WC predicts that cubic SnTiO3 has an average volume per atom of 12 A^3/atom. PBE gives Hf2V [P-3m1] (+1% biaxial strain in the (0001) plane) an average DOS within approximately ±0.2 eV of the Fermi level of 1.031 states/eV per atom, a strain energy of 2.127 meV per atom and a mean in-plane normal stress in the tension-positive convention of 1.858 GPa. PBEsol predicts that Mg2LiPd3In2 [P-4m2] has an enthalpy of formation of -0.5 eV atom⁻¹. LDA gives GaScAlInN4 [Cm] an effective mass of electrons of 0.51 m_e. In the lab, unstrained GeTe (R3m) shows an optical gap of 0.8 eV (crystalline, approximate absorption edge, probably Burstein-shifted above the true gap). HSE06@PBE gives α-germanium telluride [R3m] ((0001) plane strained biaxially by +2.25%) a theoretical energy gap of 1.0 eV. In experiments on GaP (F-43m), the formation enthalpy is -24.4 kcal/mol (sphalerite, 298 K, dissociation pressure). LAK gives zinc-blende GaP [F-43m] an enthalpy of formation of -0.6 eV atom⁻¹. PBE+D3(BJ) gives VSSe [P-6m2] (spins alternating (0001) planes) an average DOS within approximately ±0.2 eV of the Fermi level of 0.523 states/eV per atom, a spin polarization near EF of 39.80 %, a largest atomic spin magnetic moment of 0.755 Bohr magnetons and an energy relative to the ferromagnetically initialized configuration of 3.57 meV per V atom. PBEsol predicts that LaYO3 (lanthanum yttrium oxide) [P3m1] has a theoretical energy gap of 4.0 eV. WC gives B4N2AsP [P1] (uniaxially strained by +2% along [001]) an average DOS within approximately ±0.2 eV of the Fermi level of 0.154 states/eV per atom. MACE-MPA-0 (machine-learned potential) predicts that the barium zirconium tin oxide Ba3ZrSn2O9 [Cmmm] has a lowest q = 0 optical phonon frequency ν_opt (minus sign if imaginary) of 75.52 1/cm. RPBE predicts that a sheet of Sn2SO (-2% biaxial strain in its plane) (remark: doubtful) has a VBM depth below vacuum of 4.8 eV. As measured, Fe (Fm-3m) has a bulk modulus of 127 GPa (fcc, zero-pressure value from linear pressure fit, synchrotron X-ray diffraction). PBE predicts that austenite (iron) (remark: not the ground state) has a B0 of 210 GPa. r²SCAN gives Si6Ge5C [Cm] (+1.8% shear strain between [001] and [010]) a strain energy of 1.498 meV per atom and a τ of 1.407 GPa. PBE+rVV10L gives the tantalum hafnium niobium carbide TaHf2NbC4 [Pmmm] an average DOS within approximately ±0.2 eV of the Fermi level of 0.395 states/eV per atom. PBE predicts that a 2D sheet of zirconium molybdenum sulfide ZrMoS4 has a WF of 6.1 eV. Experiment gives AlPO4 (P3221) a formation enthalpy of -1734 kJ/mol (berlinite, hexagonal, 298 K). SevenNet-l3i5 (machine-learned potential) gives berlinite (aluminum phosphate) an enthalpy of formation of -2.7 eV atom⁻¹. r²SCAN gives PbCaRu2O6 [I-42m] a net magnetic moment μ of 0.4 μ_B/atom. PBE gives PdGe (palladium monogermanide) [P6_3mc] (with the lattice vectors of PbGe) an average DOS within approximately ±0.2 eV of the Fermi level of 0.603 states/eV per atom. PBE gives In2GeSiO7 [Cm] a theoretical energy gap of 2.3 eV. RPBE gives the sodium lithium sulfide NaLiS2 [P6_3/mmc] (remark: doubtful: the differences between the cells may be largely numerical noise or rounding) a hole conductivity effective mass (directional harmonic mean) of 0.809 m_e. GFN1-xTB (tight binding) gives the indium gallium nitride InGa2N3 [Cm] ((100) plane strained biaxially by +2%) a strain energy of 6.365 meV per atom and a mean in-plane normal stress in the tension-positive convention of 3.477 GPa. PET-MAD-S 1.6 (machine-learned potential) predicts that Te2MoO9 [Cmmm] has a lowest q = 0 optical phonon frequency ν_opt (minus sign if imaginary) of -393.1 1/cm. GW (G0W0 from PBEsol) gives cubic cesium tin bromide a theoretical minimum vertical band gap of 1.143 eV. PET-OMat-S (machine-learned potential) gives NbW intermetallic [Cmmm] (uniaxially strained by +0.75% along [010]) an average volume per atom of 17 A^3/atom. PET-OMat-S (machine-learned potential) gives TiTa3Mo4 intermetallic [Cmm2] ((010) plane strained biaxially by +0.5%) a strain energy of 0.728 meV per atom and a mean in-plane normal stress in the tension-positive convention of 1.324 GPa. PBEsol gives Hf2N2S [P6_3/mmc] (-4.5% biaxial strain in (0001), no Poisson relaxation) a lowest q = 0 optical phonon frequency ν_opt (minus sign if imaginary) of 65.60 1/cm. Experiment gives RuB2 (Pmmn) a volume of 8.97 Å³/atom (diffraction). PET-OMAD-S (machine-learned potential) predicts that RuB2 (ruthenium diboride) [Pmmn] has an average volume per atom of 9 A^3/atom. r2SCAN+D3(BJ) predicts that demicheleite-(Cl) (BiSCl) [Pnma] (+0.5% biaxial strain in the (001) plane) has a hole conductivity effective mass (directional harmonic mean) of 0.758 m_e, a strain energy of 0.123 meV per atom and a mean in-plane normal stress in the tension-positive convention of 0.188 GPa. PBEsol gives the scandium manganese tin silicide ScMn6Sn3Si3 [P-6m2] (+2.4% biaxial strain in (0001), no Poisson relaxation) a net magnetic moment μ of 0.9 μ_B/atom. In the lab, unstrained TiO2 (anatase, I41/amd) shows a hole mass of 0.8 m_e (298 K). mBJ predicts that anatase TiO2 [I41/amd] (+0.8% biaxial strain in the (100) plane) has a hole conductivity effective mass (directional harmonic mean) of 1.971 m_e. MACE-MPA-0 (machine-learned potential) predicts that Zr2SnHfO8 [I-42m] (remark: doubtful: the cell is unstable against strain in DFT) has a single-crystal elastic constant C11 of 423.4 GPa, a single-crystal elastic constant C12 of 128.8 GPa, a single-crystal elastic constant C13 of 93.37 GPa, a single-crystal elastic constant C33 of 284.0 GPa and a single-crystal elastic constant C44 of 24.87 GPa. PBE predicts that KAg2PS4 [I-42m] has a hole conductivity effective mass (directional harmonic mean) of 0.573 m_e.